Computed values

Ge3Si (#156), +2.4% uniaxial strain along [11-20] by GFN1-xTB (tight binding) → volume 24 Å³/atom
Ga2PSb (P3m1), +2% biaxial strain in the (0001) plane by BLYP → volume 28 Å³/atom
Pb2RuNbO6 (P4/mmm), +2% biaxial strain in the (001) plane by DFT (PBE) → volume 14 Å³/atom
Cu2CdSnO4 (#12) by PBE+D3(BJ) → volume 14 Å³/atom
α-lithium gallate (#166), -1.2% uniaxial strain along [11-20] by DFT (PBEsol) → volume 9 Å³/atom [measured: unstrained LiGaO2 (Pna21): volume = 10.75 Å³/atom (diffraction)]
Al2SnO5 (P-1), -1.6% biaxial strain in the (001) plane by DFT (PBE) → volume 11 Å³/atom
HfZr3C4 (C2/m) by RPBE → volume 13 Å³/atom
TiMo (C2/m), +2.25% uniaxial strain along [001] by EAM (force field) → volume 17 Å³/atom
YScInN3 (#44) by SevenNet-l3i5+D3(BJ) (machine-learned potential) → volume 13 Å³/atom
Li6NBr3 (#87) by DFT (PBE) → volume 18 Å³/atom [measured: Li6NBr3 (Fm-3m): volume = 17.59 Å³/atom (diffraction)]
Li2BiVO6 (#83) by r2SCAN meta-GGA → volume 11 Å³/atom
Cd2SeS (#115), -1% uniaxial strain along [100] by Stillinger-Weber (force field) → volume 26 Å³/atom
La2WO6 (#121), +1% biaxial strain in the (001) plane by DFT (PBEsol) → volume 16 Å³/atom [measured: unstrained La2WO6 (Pmn21): volume = 15.04 Å³/atom (298 K, diffraction)]
Sc2InN3 (#71), -3.6% uniaxial strain along [100] by DFT-LDA → volume 11 Å³/atom
hcp molybdenum by PET-OMat-S (machine-learned potential) → volume 16 Å³/atom [measured: Mo (Im-3m): volume = 15.58 Å³/atom (diffraction)]
YPtSb (F-43m), +1% biaxial strain in the (001) plane by PET-OMat-S (machine-learned potential) → volume 24 Å³/atom [measured: unstrained YPtSb (F-43m): volume = 23.05 Å³/atom (diffraction)]